DFT results

HSE03 predicts that ordered Cd₀.₅Zn₀.₅S in P3m1 has a computed minimum direct band gap of 2.375 eV.

GLLB-SC gives a 2D slab of SnSSe in C2/m (2 layers) a computed minimum direct band gap of 1.648 eV.

When Si3N4 (Fd-3m) is measured, the band gap is 5.05 eV. PBE0@PBE gives β-trisilicon tetranitride a computed minimum direct band gap of 6.631 eV.

PBEsol gives the (100) face of Cu₂SrO₃ in Cmmm (7.8 Å film) (remark: doubtful: the gap is so narrow that the bands may be crossed or inverted) a computed minimum direct band gap of 0.055 eV.

PBEsol gives the (010) face of ordered Sn₀.₅Si₀.₅O₂ in P2₁2₁2 (4.9 Å film) a computed minimum direct band gap of 2.957 eV.

PBE gives SiTe₂ (silicon ditelluride) in I4̄2d a computed minimum direct band gap of 1.311 eV.

HSE06 gives a sheet of ZnTiAs2S8 in C2 (1 layer) a computed minimum direct band gap of 1.357 eV.

PBE0@PBE predicts that PbMgSSe in R3m has a computed minimum direct band gap of 2.216 eV.

PBE0@PBE gives norsethite MgBaC₂O₆ in R3̄m a computed minimum direct band gap of 7.068 eV.

Experiment gives LaNbO4 (C2/c) an optical gap of 4.35 eV (from a fit that allows for excitons, at an unstated temperature, by diffuse reflectance, on a powder). PBE gives LaNbO₄ (lanthanum orthoniobate) in I4₁/a a computed minimum direct band gap of 4.233 eV.

HSEsol gives the (001) face of ordered Hf₀.₅Ti₀.₅O₂ in P2/c (7.7 Å film) a computed minimum direct band gap of 3.879 eV.

SCAN gives the (111) face of vacancy-ordered double perovskite cesium hexaiodotellurate(IV) (6.7 Å film) a computed minimum direct band gap of 1.987 eV.

As measured, bulk CdSnO3 (Pnma) has an optical gap of 3.0 eV (at an unstated temperature). HSE06@PBE gives the (100) face of CdSnO₃ (cadmium metastannate) in C2/m (17.4 Å film) a computed minimum direct band gap of 2.066 eV.

HSE06@PBE predicts that a 2D slab of ordered In₀.₅Ga₀.₅S in R3m (2 layers) has a computed minimum direct band gap of 2.299 eV.

HSE06 predicts that the (010) surface of SnGeN2 in Ima2 (3.9 Å film) has a computed minimum direct band gap of 2.078 eV.

revPBE+D3 gives the (010) face of ordered In₀.₂₅Ga₀.₂₅Al₀.₅Sb in Cm (6.6 Å film) (remark: doubtful: the gap is so narrow that the bands may be crossed or inverted) a computed minimum direct band gap of 0.286 eV.